- brannerite-type ZnV₂O₆: HSE06 calculated least direct gap 3.82 eV; vs measured: smallest direct gap = 2.6 eV (powder, diffuse reflectance)
- Y₃AsSe₂ (space group No. 71): r2SCAN shear modulus 48 GPa, Young's modulus 121 GPa
- Sc2BeSi3 (space group P6/mmm), spin-orbit: if heavy: linear response in r²SCAN electron-phonon coupling λ in r2SCAN, with any correction for spin-orbit coupling 0.18
- Y₂In (space group No. 194): r²SCAN, from the optical spectrum plasma energy of the free electrons 2.67 eV
- (01-11)-oriented Co₂Ga₃ surface (space group No. 164), no spin: LDA work function 4.8 eV
- BaV₄O₉ (space group No. 13): Boltzmann equation in r²SCAN+U (remark: without scattering by spins) ratio of the best direction's lattice thermal conductivity to the worst's at 300 K by the Boltzmann equation in r2SCAN+U 2.40, lattice thermal conductivity in its worst direction at 300 K by the Boltzmann equation in r2SCAN+U 1.86 W/(m K), mean lattice thermal conductivity in r2SCAN+U at 300 K 3.58 W/(m K)
- orthorhombic CrVO4 (space group Cmcm): HSE06 with independent particles, at long wavelengths long-wave birefringence by independent particles on HSE06's bands 0.111, long-wave refractive index by independent particles on HSE06's bands 2.13
- NiRhSn₄ (space group No. 123): G0W0 from r²SCAN lifetime of electrons at 2 eV by G0W0 10.0 fs, inelastic mean free path of electrons at 2 eV by G0W0 8.8 nm, inelastic mean free path of electrons at 5 eV by G0W0 3.1 nm, lifetime of holes at 2 eV by G0W0 9.8 fs, inelastic mean free path of holes at 2 eV by G0W0 2.0 nm
- Co₃B (space group No. 82): r2SCAN net magnetic moment 1.1 μB/atom; vs measured: Co3B (Fe3C type, Pnma): saturation moment per atom = 0.84 μB (bulk magnetic measurements)
- Ta₄MoFe (space group No. 123): r2SCAN shear modulus 85 GPa, Young's modulus 225 GPa
- Mg₄Ni (space group No. 87): r²SCAN+rVV10 mean ε2 of the transitions between bands from 800 to 2500 nm 47.1, mean absorption of a small sphere in water from 700 to 1350 nm 3.9 μm² per μm³, mean absorption of a small sphere in water from 400 to 700 nm 9.9 μm² per μm³
- Ti₃CN₂ (space group No. 71): r2SCAN volume 10 Å³/atom
- CaFe₃Ti₄O₁₂ (space group No. 204): r²SCAN+U with independent particles and r²SCAN+U's gap, at long wavelengths long-wave birefringence by independent particles 0.000, long-wave refractive index by independent particles 2.51
- (110)-oriented Pb₃O₄ surface (space group No. 55): r2SCAN ionization energy 5.5 eV
- Zn2SnO4 (space group P4122), temperature: 300: r²SCAN+rVV10 lattice thermal conductivity along c at 300 K by the Boltzmann equation in r2SCAN 10.44 W/(m K)
- Sr₃Sn₄ (space group No. 63): r2SCAN density 5.26 g/cm³, energy above competing phases 57 meV/atom, cohesive energy 3.29 eV/atom, states at Fermi level 0.43 per eV per atom